Simulation summary

| crystal | symmetry | case | theory | remark | result | lab value |
|---|---|---|---|---|---|---|
| monoclinic K<sub>2</sub>PbSSe(010) surface | #11 | 6.5 Å film | PBEsol | - | IP 3.87 eV | - |
| tetragonal YScRuAg(110) surface | #99 | 9.3 Å film | PET-OMat-S (machine-learned potential) | - | γ<sub>surf</sub> 1.16 J/m2 | - |
| trigonal Ac<sub>2</sub>S<sub>2</sub>Te(10-11) surface | #164 | 11.1 Å film | HISS | doubtful: it includes the strain energy of another functional's geometry | γ<sub>surf</sub> 0.94 J/m2 | - |
| Ca2RhPt3Si4 | P-4m2 | neutral Pt vacancy (4-fold site), 40-atom cell, from the pure elements | HSE06 | doubtful: it includes the strain energy of another functional's geometry | formation energy E<sub>f</sub> 3.22 eV | - |
| trigonal CoCu<sub>2</sub>Al<sub>3</sub>(11-20) surface | #156 | 5.4 Å film | r²SCAN | - | γ<sub>surf</sub> 1.47 J/m2 | - |
| hexagonal LaGa<sub>2</sub> | #191 | - | HSE06 | - | average volume per atom 24.0 Å³/atom | volume 23.72 Å³/atom (293 K, diffraction) |
| rhombohedral iridium(11-20) surface | #166 | 10.8 Å film | r²SCAN+SOC | - | density of electronic states g(E) within roughly 0.2 eV on either side of the Fermi level 1.132 states/eV per atom | - |
| Cs2NiP2S6 | P21/c | - | PBEsol | - | max. atomic spin moment m<sub>s</sub> 1.231 μB | - |
| tetragonal MgZn<sub>2</sub>O<sub>3</sub> | #139 | - | optB88-vdW | - | calculated widest band gap in the vicinity of the Fermi level 1.722 eV; calculated gap between the highest occupied and lowest unoccupied levels 1.722 eV | MgZn2O3 (alloy, P63mc): band gap 3.99 eV (film, optical transmission) |
| Ru<sub>2</sub>Co<sub>2</sub>NiSi<sub>10</sub> | - | thin film exposing the (110) face, about 9 Å thick (on the ordered crystal's own axes), with Ir for the outermost Co | vdW-DF | - | work function Φ 4.76 eV | - |
| CaBiO2Cl | P21/m | (001) surface, 14.9 Å film | PBEsol | - | γ<sub>surf</sub> 0.67 J/m2 | - |
| SrCuCo2F8 | Cmmm | (010) surface, 10.8 Å film | PBEsol | doubtful: the cell isn't fully relaxed | magnetic moment per atom 0.58 Bohr magnetons per atom | - |
| tetragonal Ti<sub>5</sub>AlPb<sub>2</sub> | #140 | - | r²SCAN | - | density of electronic states g(E) within roughly 0.4 eV on either side of the Fermi level 1.040 states/eV per atom | - |
| purple plague (AuAl<sub>2</sub>) | - | gold-site hafnium (Hf<sub>Au</sub>), 12.5% Hf | TM | doubtful: the k-mesh, or the interpolation on it, may be too coarse | density of electronic states g(E) within roughly 0.4 eV on either side of the Fermi level 0.317 states/eV per atom | - |
| rhombohedral Na<sub>2</sub>Li<sub>2</sub>PbSb<sub>2</sub>(10-11) surface | #166 | 8.4 Å film | r²SCAN | - | electron affinity χ 3.21 eV | - |
| tetragonal SrPt<sub>4</sub>Ga<sub>2</sub>(001) surface | #136 | 8.0 Å film | HSE06 | doubtful: it includes the strain energy of another functional's geometry | γ<sub>surf</sub> 1.46 J/m2 | - |
| half-Heusler MnRhSb(110) surface | - | 10.6 Å film | HSE06 | - | density of electronic states g(E) within roughly 0.2 eV on either side of the Fermi level 0.431 states/eV per atom; spin polarisation of the electronic states near the Fermi level 3.56 %; max. atomic spin moment m<sub>s</sub> 4.435 μB | - |
| orthorhombic InGa<sub>5</sub>AlP<sub>7</sub> | #44 | neutral vacant gallium site (Va<sub>Ga</sub>) (site 3 of 5), 28-atom cell, from the pure elements | PBEsol | - | formation energy E<sub>f</sub> 4.21 eV | - |
| Y2Co2Sn | P2/m | - | PET-OMat-S (machine-learned potential) | - | average volume per atom 20.4 Å³/atom | - |
| Mg3YRhNi7 | R3m | Au substituting for Rh, 1 in 4 | PBEsol | - | density of electronic states g(E) within roughly 0.4 eV on either side of the Fermi level 0.911 states/eV per atom | - |
| tetragonal Mg<sub>6</sub>VZnO<sub>8</sub> | #123 | neutral vacant oxygen site (Va<sub>O</sub>) (next to 5 Mg and 1 V), 32-atom cell | PBEsol | - | density of electronic states g(E) within roughly 0.4 eV on either side of the Fermi level 0.062 states/eV per atom; spin polarisation of the electronic states near the Fermi level 86.29 %; net spin magnetic moment per cell 5.998 μB; max. atomic spin moment m<sub>s</sub> 2.274 μB | - |
| Tl2MnGeCl6 | R-3 | (10-10) surface, 8.3 Å film | PBEsol | not the ground state | IP 5.62 eV | - |
| tetragonal TaAu<sub>5</sub>(110) surface | #123 | 4.1 Å film | PET-OMAD-S (machine-learned potential) | - | γ<sub>surf</sub> 1.48 J/m2 | - |
| monoclinic GdGa<sub>3</sub>O<sub>6</sub> | #12 | - | PBEsol | - | magnetic moment per atom 0.70 Bohr magnetons per atom | - |